Computed values

1. V$_{2}$Ru$_{3}$Zn in P4/mmm: HSE06 atomic volume 13.3 Å3/atom
2. Ti2Pt3 in I4/mmm: r²SCAN atomic volume 15.3 Å3/atom
3. NbCo$_{2}$ in Immm: SOGGA atomic volume 12.4 Å3/atom [observed: NbCo2 (Fd-3m): volume 12.95 Å³/atom (diffraction)]
4. MnFeZn2 in Fm-3m: PBEsol atomic volume 12.2 Å3/atom
5. K$_{3}$TeF in Pm$\bar{3}$m: r²SCAN atomic volume 29.0 Å3/atom
6. ordered Cd$_{0.5}$Hg$_{0.25}$Zn$_{0.25}$Se$_{0.75}$S$_{0.25}$ in Pmm2: SCAN+rVV10 atomic volume 25.9 Å3/atom
7. BaIrSiO6 in P312: mBEEF atomic volume 13.9 Å3/atom
8. CoZn5 in R32: HISS atomic volume 13.1 Å3/atom
9. InCu in P6$_{3}$/mmc: SCAN atomic volume 18.3 Å3/atom
10. Ga3Al2N5 in R3m: r²SCAN atomic volume 11.0 Å3/atom
11. GaAlWO$_{6}$ in P$\bar{3}$1c: r²SCAN+D3(BJ) atomic volume 9.8 Å3/atom
12. CdInPTe in R3m: LDA atomic volume 28.5 Å3/atom
13. CdGdPtGe$_{2}$ in F222: r²SCAN atomic volume 19.6 Å3/atom
14. K$_{3}$H$_{2}$F in Immm, under 3 GPa: LDA atomic volume 17.0 Å3/atom
15. ordered MgS$_{0.8}$Te$_{0.2}$ in I$\bar{4}$m2, +2.25% (001) biaxial strain: HISS atomic volume 24.6 Å3/atom
16. Co2NiAl in P4/mmm: OFR2 atomic volume 11.0 Å3/atom